| Crystal | Space group | Case | Method | Remark | Result | expt. |
|---|---|---|---|---|---|---|
| CdRh2S4 | Fd-3m, No. 227 | - | r2SCAN meta-GGA | - | magnetization M 0.0 μB/atom | - |
| CsSrAl5Ge | P4/nmm, No. 129 | - | r²SCAN+rVV10 | - | mass per unit volume 3.61 g/cm³; signed distance to the hull of all other phases (positive above) 9 meV atom⁻¹; E_coh per atom 3.44 eV/atom; DOS at the Fermi level 0.25 per eV per atom | - |
| SrPd3 | Pm-3m | - | r2SCAN meta-GGA | - | formation energy -0.4 eV/atom | - |
| calcium zirconium sulfide | R-3, No. 148 | - | r2SCAN meta-GGA | - | average volume per atom 24 Å³ per atom | - |
| Si: the Si(001) surface with 1 C, 2 O and 3 H added, structure fbee50 | - | - | PBEsol | - | E − E_initial -0.43 eV | - |
| I-copper tungsten selenide | - | - | vdW-DF-cx | - | E_exf per unit area 21.7 meV/Å^2 | - |
| HgSb2O6 | P-31m, No. 162 | - | r2SCAN meta-GGA | - | formation energy -1.3 eV/atom | - |
| NdNi2Ge2 | I4/mmm, No. 139 | - | r2SCAN meta-GGA | - | mass per unit volume 8.10 g/cm³; signed distance to the hull of all other phases (positive above) -46 meV atom⁻¹; DOS at the Fermi level 0.66 per eV per atom | - |
| SmMgNi4 | F-43m | - | r2SCAN meta-GGA | 4f moments left out | largest local moment 0.21 μB; magnetic polarization J 0.09 T; Fermi-level spin polarization magnitude 46 %; energy gain of the FM state over the most stable alternative spin configuration 5 meV per magnetic atom | - |
| BaLuInTe4 | Pnma, No. 62 | - | r²SCAN+rVV10 | - | formation energy -1.3 eV/atom | - |
| scheelite-type lead(II) tungstate | - | - | HSE06+D3 | - | average volume per atom 15 Å³ per atom | volume 14.99 Å³/atom (290 K, diffraction) |
| YIr2B2C | I4/mmm, No. 139 | hydrogen in an interstitial position | r2SCAN meta-GGA | - | binding energy of an extra hydrogen atom to the host lattice -0.31 eV; relaxation volume of one H interstitial 2.3 Å³; change in the cell's net magnetic moment due to a single hydrogen interstitial 0.00 μB | - |
| hcp technetium (0001) | - | - | GGA-PBE | - | vacuum work function 4.7 eV | Tc (P63/mmc): work function 4.58 eV (polycrystal) |
| cadmium difluoride | P-3m1, No. 164 | - | HSE06 hybrid DFT | - | calculated min. direct gap 5.33 eV | CdF2 (Fm-3m): smallest direct gap 8.7 eV |
| CsAu2Sn (010) | Cmcm, No. 63 | - | r2SCAN meta-GGA | - | γ_surf 0.1 J/m^2 | - |
| F (CN = 3) next to 2 Sc atoms in HfO2 (t = 2.3 nm) on a SiO2 IL (tIL = 1 nm, dipole = +0.2 V) | - | - | HSE06 trap levels in multiphonon rate equations with Poisson's equation | - | log10 of the gate threshold voltage drift in mV -1.32 | - |